Computed values

niobium vanadium indium carbide (NbVInC) (space group P-3m1, #164) by r²SCAN+D3(BJ) => atomic volume 14.4 A^3/atom
Al5P4As (space group I-4, #82) by PET-OMat-S (machine-learned potential) => atomic volume 21.4 A^3/atom
Pd3S2 (space group R32) by SCAN => atomic volume 16.9 A^3/atom
intermetallic PdAg (space group C2/m, #12) by HSE => atomic volume 16.2 A^3/atom
Hg8S6TeSe (space group Pm, #6) by MACE-MPA-0 (machine-learned potential) => atomic volume 28.8 A^3/atom
strontium aluminate (space group Pnma, #62), under 2.5 GPa by rigid-ion Morse (force field) => atomic volume 10.1 A^3/atom [expt.: SrAl2O4 (P21) at ambient pressure: volume 13.71 Å³/atom (diffraction)]
intermetallic MgTaIr2 (space group I4/mmm, #139) by PET-OMat-S (machine-learned potential) => atomic volume 15.7 A^3/atom
Nb2C (space group P-3m1), +2.4% biaxial strain in the (10-10) plane by AM05 => atomic volume 14.2 A^3/atom
cubic distrontium silicide by PET-OMat-S (machine-learned potential) => atomic volume 37.0 A^3/atom [expt.: Sr2Si (Pnma): volume 33.35 Å³/atom (diffraction)]
PdPtNi2GeSi (space group P4mm), -0.8% uniaxial strain along [110] by SG4 => atomic volume 12.8 A^3/atom
HfAsP (space group P4/nmm, #129) by PET-OMat-S (machine-learned potential) => atomic volume 17.5 A^3/atom
BaZnOSe (space group P6_3mc, #186) by r²SCAN+D3(BJ) => atomic volume 22.7 A^3/atom
LiAg2NbSe4 (space group P-42m) by vdW-DF3-opt1 => atomic volume 28.1 A^3/atom
scandium platinum arsenide (ScPtAs) (space group F-43m, #216) by GGA-PBEsol => atomic volume 18.9 A^3/atom
intermetallic W5Mo4 (space group I4/mmm, #139), under 2.5 GPa by HSE => atomic volume 15.5 A^3/atom
barium iridium oxide (Ba2IrO4) (space group I4/mmm, #139), uniaxially strained by -1% along [110] by TM => atomic volume 15.3 A^3/atom
Cd2PbZnSTe3 (space group Amm2) by GGA-PBEsol => atomic volume 29.1 A^3/atom
NbCo2Cu (space group Fm-3m), +1.5% biaxial strain in the (001) plane by GGA-PBEsol => atomic volume 12.1 A^3/atom
calcium copper nickel phosphide (CaCuNiP2) (space group I-4m2, #119) by PET-OMat-S (machine-learned potential) => atomic volume 14.9 A^3/atom
NbRhGe (space group F-43m), +1% uniaxial strain along [110] by MS0 => atomic volume 17.3 A^3/atom
palladium silicide (PdSi2) (space group Fm-3m, #225) by DFT-LDA => atomic volume 15.6 A^3/atom
YScSb (space group P4/nmm) by GGA-PBEsol => atomic volume 24.7 A^3/atom
Si4Ge3C (space group P-43m) by AM05 => atomic volume 18.1 A^3/atom
sodium cadmium iridium hydride (NaCdIrH6) (space group F-43m, #216), under 2.5 GPa by r²SCAN+SOC => atomic volume 9.0 A^3/atom